DFT results

Mn2Co3Al in Cmmm, #65 was studied in PBEsol+DMFT at 600 K with a fixed double counting, where its magnetic ions' share of the states at the poorer edge of the gap by DMFT, taken as 0 if there is no gap or a wide band sets it equals 0.00 %.
Within r2SCAN, the (001) surface plane of LiSb3O4Cl2 in Amm2, #38 is found to have a surface energy of 0.31 J/m2.
The (10-10) surface plane of Sc2Mn12GaGe11 in P-6m2, #187 was studied in r2SCAN, where its surface energy equals 1.40 J/m2.
Ag2BeSiSe4 in I-4, #82 was studied in r2SCAN, where its bulk modulus equals 62 GPa.
KI in Fm-3m, #225 was studied in r2SCAN+rVV10, where its density equals 3.21 g/cm³ and its cohesive energy equals 2.88 eV/atom. Experimentally, it has a density of 3.1 g/cm³ (initial density of shock specimen) and a cohesive energy of 125.1 kcal/mol.
MgVO3 in Cmcm, #63 was studied in spin-polarised G0W0 from HSE06 (with r2SCAN+U's spin-orbit coupling added), where its splitting of the conduction edge between the spins by G0W0 from HSE06 with spin-orbit coupling equals 0.00 eV, its band gap by G0W0 from HSE06 with spin-orbit coupling equals 5.20 eV and its margin from the conduction edge up to the lowest empty d level by G0W0 from HSE06 with spin-orbit coupling equals 0.00 eV.
Within r2SCAN, Li2Mo3S4 in P1 is found to have a calculated band gap of 1.58 eV.
Within r2SCAN, YReFe11 in Imm2, #44 is found to have a calculated band gap of 0.00 eV.
Within r2SCAN, NaCa2Cl5 in Cmcm, #63 is found to have a calculated band gap of 6.00 eV.
Within r2SCAN+rVV10, Cs3(CO3)F in R-3c, #167 is found to have a shear modulus of 10 GPa and a Young's modulus of 26 GPa.
Within r2SCAN, PbSnO4 in Cmmm, #65 is found to have a density of 8.26 g/cm³, an energy above competing phases of 17 meV/atom and a cohesive energy of 4.31 eV/atom.
RuSi4P4 in P1, #1 was studied in r2SCAN, where its density equals 3.70 g/cm³, its energy above competing phases equals -76 meV/atom and its cohesive energy equals 4.69 eV/atom.
Within r2SCAN, Ti2NbC3 in Pnma, #62 is found to have a calculated band gap of 0.00 eV.
Within r2SCAN, Heusler Co2TiSn is found to have a net moment of 0.50 μB/atom. When it is measured, the saturation moment per atom is 0.49 μB (full Heusler).
Within r2SCAN, corundum (Al2O3) is found to have a volume of 8.5 Å³/atom. In experiments on it, the volume is 8.47 Å³/atom (diffraction).
LaMoN3 in C2/c was studied in G0W0 with the Bethe-Salpeter equation (from r2SCAN), where its calculated optical gap by G0W0 and the Bethe-Salpeter equation equals 3.04 eV, its energy of the lowest direct exciton by G0W0 and the Bethe-Salpeter equation equals 3.08 eV and its calculated binding energy of the exciton that the optical gap counts equals 0.30 eV.
The (111) surface plane of Zr4TaAl3 in I4/mcm, #140 was studied in r2SCAN, where its work function equals 3.91 eV.
Within AFQMC on the volume (with the RPA's size correction and r2SCAN+rVV10's curve), CaMg2P2 in P-3m1, #164 is found to have a bulk modulus by AFQMC of 59.5 GPa and a volume by AFQMC of 21.41 Å³ per atom.
Within diffusion Monte Carlo on cohesion (with LDA's fixed nodes), Na2SrSiS4 in I-42m is found to have a cohesive energy by diffusion Monte Carlo of 4.02 eV per atom.
Within r2SCAN+rVV10, Lu2Se2S in Fddd is found to have a density of 7.04 g/cm³, an energy above competing phases of 5 meV/atom and a cohesive energy of 5.70 eV/atom.
Within PBEsol, YGa2 in P6/mmm, #191 (compare: elements) is found to have a band gap in PBEsol of 0.00 eV. Experimentally, YGa2 (P6/mmm) has a band gap of 0 eV (C32, a metal, no gap).
Within r2SCAN, the (112) surface of Sc3TaH8 in I4/mmm is found to have a surface energy of 1.21 J/m2.
Within r2SCAN+U, CoCrO4 in Cmcm, #63 is found to have a largest atomic moment of 2.58 μB, a magnetisation of 0.00 T and a lead of parallel spins over the best other order of -6 meV per magnetic atom.
Within r2SCAN, FeCrO3 in R3c, #161 is found to have a largest atomic moment of 3.73 μB, a magnetisation of 0.00 T and a lead of parallel spins over the best other order of -214 meV per magnetic atom.
Within r2SCAN, TiCo7 in Fm-3m is found to have a net moment of 1.32 μB/atom.
Within r2SCAN+DMFT on the frontier bands at 600 K, SnVO4 in P-1, #2 (bands: r2scan, kelvin: 600) is found to have an instantaneous local moment along one axis by DMFT on the frontier bands of 1 μB.
AlGeTe in R-3m, #166 was studied in a photovoltaic cell's simulation (drift-diffusion, with HSE06's gap and AMSET on r2SCAN's bands), where its cell efficiency under the laser at 520 nm equals 27.8 %, its fill factor under the laser at 520 nm equals 81 %, its short-circuit current per watt under the laser at 520 nm equals 415 mA/W and its open-circuit voltage under the laser at 520 nm equals 0.83 V.
CdSiAsP in Cc was studied in r2SCAN, where its net moment equals 0.00 μB/atom.
Within r2SCAN+rVV10, CaAg2Te2 in P-3m1, #164 is found to have a mass that the first step takes up as O2 of 3.1 %.
Within r2SCAN+rVV10, P4N4F8 in P2_1/c, #14 is found to have a density of 2.58 g/cm³, an energy above competing phases of -79 meV/atom and a cohesive energy of 4.49 eV/atom. Experimentally, P4N4F8 (P21/c) has a density of 2.22 g/cm³ (monoclinic, high-temperature form, X-ray).
Within r2SCANh, KNa3WO5 in C2/m, #12 is found to have a calculated band gap of 5.17 eV.
Ba3CrO5 in I4/mcm, #140 (transition: Néel) was studied in HSE06 fit to orders, Monte Carlo, where its Néel temperature by the fit to orders in HSE06 equals 4 K.